DFT results

Task: estimate the PBE result for MgZn3O4 (Pmm2).
Answer: lowest optical-branch frequency at the BZ center (negative for an imaginary mode) 94.91 cm-1

Q: What does HSE06@PBE give for zinkosite (zinc(II) sulfate) (remark: doubtful: the cell may not be fully relaxed)?
A: The computed energy band gap is 6.15 eV.

Q: What does PBEsol give for Tl2TaNbO6 (No. 123) (uniaxially strained by +3% along [110])?
A: The strain energy per atom is 8.614 meV per atom and the uniaxial stress σ (positive in tension) is 7.198 GPa.

Measurements on Cs2PtI6 (Fm-3m) find an optical gap of 1.3 eV (powder, UV-vis-NIR with integrating sphere).
Q: What does HSE06@PBE give for vacancy-ordered double perovskite cesium hexaiodoplatinate(IV)?
A: The computed energy band gap is 1.27 eV.

Task: estimate the PBE+D3 result for Ba2HgGa2O6 (No. 166).
Answer: formation energy from the elements -1.75 eV per atom

Q: What does MS2 give for CdInS2Cl (No. 10) (remark: doubtful: it includes the strain energy of another functional's geometry)?
A: The formation energy from the elements is -0.62 eV per atom.

Task: estimate the PBEsol result for antiperovskite tetracobalt nitride.
Answer: total magnetic moment per atom 1.24 Bohr magnetons per atom

Task: estimate the r²SCAN+SOC result for PtMo3Te8 (No. 25).
Answer: mean density of states in a window of roughly ±0.4 eV centred on EF 0.372 states/eV per atom